| formula | space group | case | functional | result | measured |
|---|---|---|---|---|---|
| MoRh<sub>2</sub>Co | #63 | - | GGA-PBEsol | enthalpy of formation -0.20 eV/atom | - |
| elemental phosphorus (P) | #166 | -1.2% uniaxial strain along [0001] | HSE06+D3 | mean atomic volume 28.2 Å³/atom | unstrained P (Cmce): volume = 19.03 Å³/atom (293 K, diffraction) |
| W3CrB4 | Imm2 | -1.5% uniaxial strain along [100] | MS-B86bl | average DOS within approximately ±0.2 eV of the Fermi level 0.393 states/eV per atom | - |
| ZrCrSi<sub>4</sub>C<sub>6</sub> | #25 | - | SCAN | net spin moment 0.16 Bohr magnetons per atom | - |